DFT results

| formula | symmetry | measured | theory | result |
|---|---|---|---|---|
| full-Heusler Co<sub>2</sub>VGa | - | a = 5.779 Å | OFR2 | a 5.691 Å |
| NaAl11O17 | P63/mmc | a = 5.584, c = 22.45 Å (β-alumina) | optB88-vdW | a 5.636 Å; cell parameter along the c axis 22.716 Å |